EAM (force field) gives Zr₄PtCu [P4/mmm] an average volume per atom of 19.7 A^3/atom. HSEsol+SOC gives NaScCu₂Cl₆ [R3̄] an average volume per atom of 22.5 A^3/atom. DFT-PBEsol predicts that MoRu₇ [Fmm2] has an average volume per atom of 13.5 A^3/atom. AM05 gives rock-salt titanium monocarbide [Fm3̄m] (-0.75% uniaxial strain parallel to [001]) an average volume per atom of 9.8 A^3/atom. Measurements on unstrained TiC (Fm-3m) find a volume of 10.13 Å³/atom (diffraction). DFT (LDA) gives TaRe₂S₅Se [P3m1] (remark: doubtful) an average volume per atom of 17.3 A^3/atom. DFT (LDA) gives GeO2 [Cmc21] an average volume per atom of 10.5 A^3/atom. In the lab, GeO2 (P42/mnm) shows a volume of 9.26 Å³/atom (diffraction). DFT-r2SCAN gives CaZnAl [Imma] an average volume per atom of 20.2 A^3/atom. r²SCAN+SOC predicts that WV₂C₃ [Cm] has an average volume per atom of 9.6 A^3/atom. DFT-HSE06 gives Pt₂ZnGa₂ [P3̄m1] an average volume per atom of 16.3 A^3/atom. DFT (LDA) predicts that Co2Si [Fm-3m] (-1% biaxial strain in the (001) plane) has an average volume per atom of 11.4 A^3/atom. Experimentally, unstrained Co2Si (Pnma) has a volume of 10.89 Å³/atom (diffraction). DFT-PBEsol gives KAuS₂ [P4/mbm] an average volume per atom of 24.2 A^3/atom. DFT-r2SCAN predicts that ordered Sc₀.₅Al₀.₅N [P4/nmm] has an average volume per atom of 10.0 A^3/atom. DFT-PBEsol predicts that Pb2HgSnSe4 [P2/m] has an average volume per atom of 26.4 A^3/atom. DFT-PBEsol gives InGa₂AlN₂As₂ [Pm] an average volume per atom of 17.2 A^3/atom. DFT-PBEsol gives TiO2 [P3221] an average volume per atom of 19.7 A^3/atom. Experiment gives TiO2 (P42/mnm) a volume of 10.39 Å³/atom (300 K, diffraction). TM gives B19 WIr (-0.8% (001) biaxial strain) an average volume per atom of 14.7 A^3/atom. Experimentally, unstrained WIr (Pmma) has a volume of 14.78 Å³/atom (diffraction). DFT-HSE06 gives L12 MnZn₃ [Pm3̄m] (remark: not the ground state) an average volume per atom of 15.0 A^3/atom. In experiments on MnZn3 (Pm-3m), the volume is 14.38 Å³/atom (diffraction). r²SCAN+rVV10 gives carbon dioxide (CO₂) [R3̄c] (at p = 1 GPa) an average volume per atom of 12.5 A^3/atom. Measurements on CO2 (Pa-3) at ambient pressure find a volume of 14.82 Å³/atom (150 K, diffraction). TPSSh gives h-MgO [P63/mmc] (+0.75% biaxial strain in the (11-20) plane) an average volume per atom of 11.2 A^3/atom. As measured, unstrained MgO (Fm-3m) has a volume of 9.34 Å³/atom (296 K, diffraction). rVV10 predicts that HgPbS₂ [P4̄m2] (at p = 1 GPa) has an average volume per atom of 31.1 A^3/atom. SevenNet-l3i5+D3(BJ) (machine-learned potential) predicts that AgCNS [C2/c] has an average volume per atom of 17.1 A^3/atom. In experiments on it, the volume is 18.00 Å³/atom (293 K, diffraction). DFT-HSE06 predicts that calcium dioxide (CaO₂) [Cmcm] (+3% (001) biaxial strain) has an average volume per atom of 15.0 A^3/atom. MACE-MPA-0 (machine-learned potential) gives In₅Ge [Cmmm] (remark: doubtful: it relaxed to a cell whose proportions differ from the given one's by over 8%) an average volume per atom of 25.9 A^3/atom. DFT-PBEsol predicts that Y₄Au₃Li [P4/mmm] (-2.4% (001) biaxial strain) has an average volume per atom of 22.4 A^3/atom.